Ag3LiO2 [Ibam, No. 72], +0.75% equibiaxial strain in (001)
functional: PBE+D3(BJ)
calculated band gap: 0.8 eV

Ba2BiTaO6 [R-3]
functional: HSE03
calculated band gap: 3.4 eV
experiment: Ba2BiTaO6 (R-3): band gap = 3.2 eV (film, 40 nm, optical absorption)

Li4PCl [R-3m, No. 166]
functional: GW (G0W0@PBE)
calculated band gap: 1.9 eV

NbTaNa2O6 [R3, No. 146], +0.75% equibiaxial strain in (0001)
functional: DFT-PBE
calculated band gap: 4.2 eV

Ta5Ge3 [I4/mcm], +1% biaxial strain in the (001) plane
functional: DFT-PBEsol
calculated band gap: 0.0 eV
experiment: unstrained Ta5Ge3 (α, I4/mcm): band gap = 0 eV (metallic, no gap)

In2S [Pn-3m]
functional: PBEsol+D3
calculated band gap: 0.0 eV

Ru3Mn [Cmmm, No. 65]
functional: DFT-r2SCAN
calculated band gap: 0.0 eV

MoAsBr [R3m], at 1 GPa
functional: r²SCAN+rVV10
calculated band gap: 0.6 eV

B6N5P [R32]
functional: rev-vdW-DF2
calculated band gap: 1.8 eV

B3Al5N8 [Cm, No. 8]
functional: DFT-PBE
calculated band gap: 4.3 eV

Bi2PbMg [P4/mmm, No. 123], ε_biax = +2.4% in the (001) plane, all other strains zero
functional: DFT (LDA)
calculated band gap: 0.0 eV

Pb2Si4C3Ge3 [P3m1, No. 156], using the Sn2Si4C3Ge3 cell parameters
functional: DFT-PBEsol
calculated band gap: 0.0 eV